Computed values

Task: estimate the DFT (LDA) result for Li2SnMoO6 (R-3) (-1.5% biaxial strain in the (0001) plane).
Answer: mean atomic volume 10.0 Å^3/atom

Q: What does DFT-PBE give for orthorhombic Al₃As₂GaN₂ (Fmm2, orthorhombic)?
A: The mean atomic volume is 16.3 Å^3/atom.

As measured, HfN (Fm-3m) has a volume of 11.53 Å³/atom (diffraction).
Task: estimate the MACE-MPA-0 (machine-learned potential) result for hexagonal hafnium mononitride (HfN) (P6₃/mmc, hexagonal).
Answer: mean atomic volume 11.7 Å^3/atom

Task: estimate the GFN1-xTB (tight binding) result for Bi4Se3Te3 (Pm) (+1.5% biaxial strain in the (001) plane).
Answer: mean atomic volume 27.6 Å^3/atom

Q: What does TPSS give for monoclinic CoGeNiSi (P2₁, monoclinic) (+3.6% uniaxial strain parallel to [010])?
A: The mean atomic volume is 11.6 Å^3/atom.

In experiments on unstrained HfO2 (P21/c), the volume is 11.53 Å³/atom (diffraction).
Q: What does vdW-DF2 give for t-hafnium dioxide (-1.6% uniaxial strain parallel to [100])?
A: The mean atomic volume is 12.0 Å^3/atom.

Q: What does DFT-PBEsol give for cubic NbRu₂Ti (Fm3̄m, cubic)?
A: The mean atomic volume is 14.8 Å^3/atom.

Task: estimate the MEAM (force field) result for tetragonal CuNi₂ (I4/mmm, tetragonal).
Answer: mean atomic volume 11.2 Å^3/atom

Q: What does PET-OMAD-S (machine-learned potential) give for monoclinic LaO₈Ta₂Y (P2, monoclinic) (+0.5% uniaxial strain parallel to [010])?
A: The mean atomic volume is 13.2 Å^3/atom.

Task: estimate the PET-OMat-S (machine-learned potential) result for monoclinic NbO₅V (Cc, monoclinic) (+1.5% uniaxial strain parallel to [001]).
Answer: mean atomic volume 11.9 Å^3/atom

Q: What does LDA+U give for PtCoO2 (R-3m)?
A: The mean atomic volume is 9.8 Å^3/atom.

Q: What does LAK give for trigonal Al₃N₂Sb (P3m1, trigonal)?
A: The mean atomic volume is 16.6 Å^3/atom.

Experimentally, unstrained AuGeLu (P63mc) has a volume of 19.68 Å³/atom (diffraction).
Task: estimate the DFT-PBE result for hexagonal AuGeLu (P6₃mc, hexagonal) (+0.5% uniaxial strain parallel to [0001]).
Answer: mean atomic volume 20.5 Å^3/atom

Task: estimate the MACE-MPA-0 (machine-learned potential) result for B2 rhodium aluminide (Pm3̄m, cubic).
Answer: mean atomic volume 13.5 Å^3/atom

Task: estimate the PET-OMat-S (machine-learned potential) result for AlBNAs (R3m).
Answer: mean atomic volume 12.7 Å^3/atom

Q: What does DFT-PBEsol give for rhombohedral C₃Si₂ (R3m, rhombohedral)?
A: The mean atomic volume is 9.4 Å^3/atom.